Computed values

[r2SCAN] A15 Mo3Pt (remark: doubtful: the average over energy may be far from the value at the Fermi level itself, and can even change the other way): density of states N(E) averaged over approximately EF ± 0.2 eV = 1.037 states/eV per atom
[PBE+SOC] WTi2 [I4/mmm], +1.5% biaxial strain in the (001) plane: density of states N(E) averaged over approximately EF ± 0.2 eV = 1.704 states/eV per atom, mean Fermi speed = 2.412 10⁵ m/s
[PBEsol] B2 AgLa, +1% biaxial strain in the (001) plane: density of states N(E) averaged over approximately EF ± 0.2 eV = 1.073 states/eV per atom, mean Fermi speed = 4.468 10⁵ m/s
[r2SCAN] FeNiB [Ima2]: density of states N(E) averaged over approximately EF ± 0.2 eV = 0.531 states/eV per atom, DOS spin polarization near EF = -59.27 %, maximum local spin moment = 2.437 Bohr magnetons
[LDA] VCo2Ge [Fm-3m], at 8 GPa: density of states N(E) averaged over approximately EF ± 0.2 eV = 1.367 states/eV per atom, mean Fermi speed = 1.662 10⁵ m/s, DOS spin polarization near EF = -17.27 %, maximum local spin moment = 0.786 Bohr magnetons
[PBEsol] rock-salt TiC [Fm-3m]: density of states N(E) averaged over approximately EF ± 0.2 eV = 0.150 states/eV per atom, mean Fermi speed = 5.666 10⁵ m/s
[PBE+D3(BJ)] TaMoS4 [P-6m2], +0.5% biaxial strain in the (0001) plane: density of states N(E) averaged over approximately EF ± 0.2 eV = 0.389 states/eV per atom, elastic strain energy = 0.732 meV atom⁻¹, avg. in-plane stress (+ = tension) = 1.336 GPa
[PW91+SOC] TiS2, sheet: density of states N(E) averaged over approximately EF ± 0.2 eV = 0.111 states/eV per atom
[LAK] ordered Hf0.8Zr0.2N [I4/mmm], -2% biaxial strain in the (001) plane: density of states N(E) averaged over approximately EF ± 0.2 eV = 0.277 states/eV per atom
[PBEsol] Mn3Ni2AgP3 [Amm2], -0.8% biaxial strain in the (001) plane: density of states N(E) averaged over approximately EF ± 0.2 eV = 0.624 states/eV per atom, DOS spin polarization near EF = -30.83 %, maximum local spin moment = 2.128 Bohr magnetons, elastic strain energy = 1.010 meV atom⁻¹, avg. in-plane stress (+ = tension) = -1.508 GPa
[PBEsol] AuCu [Amm2]: density of states N(E) averaged over approximately EF ± 0.2 eV = 0.256 states/eV per atom, mean Fermi speed = 11.55 10⁵ m/s
[LDA] Ni3Si [Pm-3m] (remark: doubtful): density of states N(E) averaged over approximately EF ± 0.2 eV = 0.428 states/eV per atom
[LDA] MgY2NiCd [Cmmm]: density of states N(E) averaged over approximately EF ± 0.2 eV = 0.833 states/eV per atom
[PBEsol] GaAlSe3 [Imma]: density of states N(E) averaged over approximately EF ± 0.2 eV = 0.207 states/eV per atom
[PBE] WN [Fm-3m]: density of states N(E) averaged over approximately EF ± 0.2 eV = 0.668 states/eV per atom, E − EWZ = 402.7 meV atom⁻¹
[LDA] VWCN [P3m1], on the lattice of NbWCN: density of states N(E) averaged over approximately EF ± 0.2 eV = 0.202 states/eV per atom, mean Fermi speed = 2.497 10⁵ m/s
[PBEsol] Hf2TiNb2N5 [Immm], +2.25% biaxial strain in the (010) plane: density of states N(E) averaged over approximately EF ± 0.2 eV = 0.437 states/eV per atom, elastic strain energy = 22.63 meV atom⁻¹, avg. in-plane stress (+ = tension) = 14.34 GPa
[WC] Al2NiCu [Fm-3m]: density of states N(E) averaged over approximately EF ± 0.2 eV = 0.234 states/eV per atom, mean Fermi speed = 10.07 10⁵ m/s
[RPBE] Ta2WCN2 [Amm2]: density of states N(E) averaged over approximately EF ± 0.2 eV = 0.054 states/eV per atom
[PBE] VSe2, 2D form, on the lattice of VS2 (remark: doubtful): density of states N(E) averaged over approximately EF ± 0.2 eV = 0.331 states/eV per atom, DOS spin polarization near EF = -2.15 %
[rSCAN] NbMoCo4 [F-43m], +3% uniaxial strain along [111]: density of states N(E) averaged over approximately EF ± 0.2 eV = 1.643 states/eV per atom
[WC] delta-TiH2 [Fm-3m]: density of states N(E) averaged over approximately EF ± 0.2 eV = 0.579 states/eV per atom, mean Fermi speed = 1.916 10⁵ m/s
[r2SCAN] HgSiN2 [R3m] (remark: doubtful): density of states N(E) averaged over approximately EF ± 0.2 eV = 0.062 states/eV per atom
[PBE] FeCoPtNi [Pmmm], +1.6% biaxial strain in the (001) plane: density of states N(E) averaged over approximately EF ± 0.2 eV = 0.743 states/eV per atom, mean Fermi speed = 3.278 10⁵ m/s, DOS spin polarization near EF = -54.44 %, maximum local spin moment = 2.925 Bohr magnetons, elastic strain energy = 6.066 meV atom⁻¹, avg. in-plane stress (+ = tension) = 4.673 GPa
[revPBE] V3PdCu3Mg [P4mm]: density of states N(E) averaged over approximately EF ± 0.2 eV = 0.631 states/eV per atom
[PBEsol] ZrSnTe4, 2D form: density of states N(E) averaged over approximately EF ± 0.2 eV = 0.337 states/eV per atom
[revTPSS] Hf2TiNbN4 [Pmmm]: density of states N(E) averaged over approximately EF ± 0.2 eV = 0.381 states/eV per atom
[LDA+SOC] InGaSbCl [P3m1]: density of states N(E) averaged over approximately EF ± 0.2 eV = 0.290 states/eV per atom
[PBE] NiMoP2 [P6_3/mmc], +1.2% uniaxial strain along [0001]: density of states N(E) averaged over approximately EF ± 0.2 eV = 0.312 states/eV per atom, elastic strain energy = 1.601 meV atom⁻¹, axial stress under uniaxial loading (tensile positive) = 2.900 GPa
[PBEsol] MoNbS4 [Cmmm]: density of states N(E) averaged over approximately EF ± 0.2 eV = 0.655 states/eV per atom
[PBE] beta-FeB, -2.25% biaxial strain in the (001) plane: density of states N(E) averaged over approximately EF ± 0.2 eV = 0.797 states/eV per atom, DOS spin polarization near EF = -72.45 %, maximum local spin moment = 1.213 Bohr magnetons, avg. in-plane stress (+ = tension) = -11.77 GPa; vs measured: unstrained FeB (Pnma): ordered moment 1.1 μB (for Fe, 4 K, magnetisation)
[WC] LiSc2Pt [Fm-3m]: density of states N(E) averaged over approximately EF ± 0.2 eV = 0.724 states/eV per atom, mean Fermi speed = 2.320 10⁵ m/s